K2TlIn (F-43m, #216) was studied in PBE+D3(BJ), where its atomic volume equals 31.9 Å3/atom.
Within PBEsol, LaYAl2O6 (Fm-3m, #225) is found to have an atomic volume of 10.3 Å3/atom.
Within r²SCAN, Pb5SSe4 (Immm, #71) is found to have an atomic volume of 28.9 Å3/atom.
Ge2SSe (Pmn2_1, #31) was studied in rev-vdW-DF2, where its atomic volume equals 22.3 Å3/atom.
Experiment gives Cu2HgSnSe4 (I-42m) a volume of 24.25 Å³/atom (diffraction). Within r²SCAN, stannite-type Cu2HgSnSe4 is found to have an atomic volume of 24.7 Å3/atom.
Within PBEsol, TaNbP2 (Pc, #7) (+2% biaxial strain in the (001) plane) is found to have an atomic volume of 15.8 Å3/atom.
Experiment gives SbSBr (Pnma) a volume of 26.75 Å³/atom (diffraction). antimony sulfobromide (SbSBr) (Pnma, #62) was studied in PBE+D3(BJ), where its atomic volume equals 26.1 Å3/atom.
YSc (P-6m2) (+1.2% biaxial strain in the (0001) plane) was studied in SCAN, where its atomic volume equals 29.5 Å3/atom.
WNi (P4/mmm, #123) (-0.8% biaxial strain in the (001) plane) was studied in LDA, where its atomic volume equals 12.6 Å3/atom.
As measured, NaSi (C2/c) has a volume of 24.23 Å³/atom (293 K, diffraction). sodium silicide (NaSi) (Pm-3m, #221) was studied in PBEsol, where its atomic volume equals 19.6 Å3/atom.
Within PBEsol, CuAu-type NiPt (spins ferromagnetic) is found to have an atomic volume of 12.8 Å3/atom.
Within CHGNet 0.3.0+D3(BJ) (machine-learned potential), Cd2Zn3O5 (R3m, #160) is found to have an atomic volume of 13.9 Å3/atom.
Within PBEsol, Ge2PbC3 (P3m1, #156) (-2.25% uniaxial strain along [0001]) is found to have an atomic volume of 14.1 Å3/atom.
ZrTiN2I2 (Pmm2, #25) (-2.4% uniaxial strain along [100]) was studied in PBE+D3(BJ), where its atomic volume equals 21.8 Å3/atom.
Within SevenNet-0 (machine-learned potential), Ir5Ge2Si3 (P4/mmm) is found to have an atomic volume of 14.7 Å3/atom.
Within PBE, HfNbC2 (P-6m2, #187) is found to have an atomic volume of 12.4 Å3/atom.